{"compound": "Cd3Al2GaSb3Te3", "space_group": "Cm", "method": "PET-MAD-S 1.6 (machine-learned potential)", "S-wave velocity of the polycrystalline material [km/s]": 1.974, "elastic-constant Debye temperature TD [K]": 206.5}
{"compound": "VIn3O4Cl4", "space_group": "Fmm2", "method": "BEEF-vdW", "net magnetic moment μ [Bohr magnetons per atom]": 0.2}
{"compound": "Pb3Sn2Se4Te", "space_group": "R3m", "system": "+2.25% [0001]/[1-100] shear strain", "method": "HSE06", "remark": "doubtful: the cells may differ in a second way, such as a distortion that only some of them made, so their differences needn't come from the stated change", "strain energy [meV atom⁻¹]": 0.486, "shear stress [GPa]": 0.684}
{"compound": "silicon dioxide", "space_group": "I41/amd", "method": "rigid-ion Morse (force field)", "remark": "doubtful: it relaxed to a cell whose proportions differ from the given one's by over 8%; without LO-TO splitting", "highest Γ-point phonon frequency [cm⁻¹]": 961, "expt.": "SiO2 (rutile (stishovite), P42/mnm): highest zone-centre phonon = 967 cm⁻¹ (Raman scattering)"}